First-principles data

## HfOsB (Pmma)
r²SCAN results
calculated E_gap: 0.00 eV

## manganese tin telluride (MnSn4Te5) (Pmn2_1)
r²SCAN results
calculated E_gap: 0.14 eV

## potassium iron oxide (K2Fe6O11) (P1)
r²SCAN results
calculated E_gap: 0.00 eV

## K2P4O11 (C2)
HSE results
calculated E_gap: 7.05 eV

## lithium magnesium vanadium oxide (LiMgVO4) (I-4)
r²SCAN results
calculated E_gap: 4.13 eV
lab value: LiMgVO4 (Cmcm): band gap = 3.43 eV (powder, UV-Vis diffuse reflectance)

## CsZn2BO3F2 (R32)
r²SCAN+rVV10 results
calculated E_gap: 4.10 eV

## strontium copper antimonide (SrCuSb2) (P4/nmm)
r²SCAN results
calculated E_gap: 0.00 eV

## cesium sodium beryllium oxide (CsNaBe2O3) (Cm)
r²SCAN+rVV10 results
calculated E_gap: 3.38 eV

## BeSrSbH (P3m1)
HSE results
calculated E_gap: 1.96 eV

## sodium lanthanum sulfide (NaLaS2) (R-3m)
GW (G₀W₀@r²SCAN) results
calculated E_gap: 3.92 eV

## mercury palladium oxide (HgPdO2) (C2/m)
HSE results
calculated E_gap: 1.89 eV

## uranium oxide (UO3) (P2_12_12_1)
HSE results
calculated E_gap: 3.75 eV
lab value: UO3 (phase not stated): band gap = 2.3 eV

## potassium niobium tungsten oxide (KNbWO6) (P4_1)
r²SCAN results
calculated E_gap: 3.67 eV

## lithium yttrium scandium oxide (Li2YScO4) (P2/c)
an optimally tuned hybrid with spin-orbit coupling results
calculated E_gap: 7.03 eV

## tantalum vanadium boride (Ta4VB4) (Cmmm)
GGA-PBE results
calculated E_gap: 0.00 eV

## Cu3Ti2O6 (C2/m)
r²SCAN results
calculated E_gap: 0.62 eV

## rubidium barium niobium oxide (RbBaNbO4) (P-3m1)
GGA-PBE results
calculated E_gap: 4.07 eV

## Si2O3(OH)2·2H2O (Cc)
r²SCAN+rVV10 results
calculated E_gap: 6.18 eV

## CaRe2O8 (I-4), start: r²SCAN
GW (G₀W₀@r²SCAN) results
calculated E_gap: 6.20 eV

## Fe2NiPd4Au intermetallic (P4/mmm)
r²SCAN results
calculated E_gap: 0.00 eV

## hexagonal Na3Sb (P63/mmc)
GGA-PBE results
calculated E_gap: 0.39 eV
lab value: band gap = 1.1 eV (hexagonal, n-type photocathode)

## Mn4CoNiPt2 intermetallic (P4/mmm)
r²SCAN results
calculated E_gap: 0.00 eV

## MgThO3 (R3c)
HSE results
calculated E_gap: 6.21 eV

## AgTeO3 (P2_1/m)
r²SCAN+rVV10 results
calculated E_gap: 1.72 eV

## SrGeRuO5 (C2/c)
r²SCAN results
calculated E_gap: 0.48 eV

## Pb3S2I2 (C2/m)
DD-r²SCANH with spin-orbit coupling results
calculated E_gap: 1.62 eV

## BaRaPo2 (Amm2)
r²SCAN results
calculated E_gap: 1.67 eV

## lead magnesium bromide (PbMgBr4) (I4_1/a)
HSE results
calculated E_gap: 4.57 eV

## PCl3 (P6_3)
r²SCAN+D4 results
calculated E_gap: 4.38 eV

## Na4Ag3Cl7 (I4/mmm)
HSE results
calculated E_gap: 3.07 eV

## V6PtAu intermetallic (Pm-3), no spin
r²SCAN results
calculated E_gap: 0.00 eV

## lithium cerium selenide (Li2CeSe3) (Cmmm)
HSE results
calculated E_gap: 1.44 eV